Calculated properties

Crystal; Symmetry; Case; Functional; Remark; Result; expt.
monoclinic Y3Sc2AlN6; Cm, no. 8; -; PET-MAD-S 1.6 (machine-learned potential); -; volume 12.6 Å³ per atom; -
monoclinic NiFe; C2/m, no. 12; +0.8% strain applied along the [001] axis; PBE; -; volume 11.4 Å³ per atom; unstrained NiFe (P4/mmm): volume = 11.49 Å³/atom (diffraction)
Bi2O2S; R3m; -; PW91; doubtful: it includes the strain energy of another functional's geometry; energy of formation -0.73 eV per atom; -
Si6GeSn5; P3m1; -3% biaxial strain in the (0001) plane; MS2; -; volume 24.7 Å³ per atom; -
TlHgCl3; Pm-3m; -; r2SCAN; -; volume 29.1 Å³ per atom; -
monoclinic Al3B5N8; Cm, no. 8; +2% strain applied along the [100] axis; PBEsol; doubtful; hole mass (harmonic mean over directions) 0.763 m_e; -
orthorhombic Mg3Sb2As2P2; Cmm2, no. 35; +1% strain applied along the [010] axis; vdW-DF-cx; -; density of states within about 0.2 eV of the Fermi level 0.231 states/eV per atom; -
rhombohedral CrMnCl6; R3, no. 146; -; LDA; -; volume 19.4 Å³ per atom; -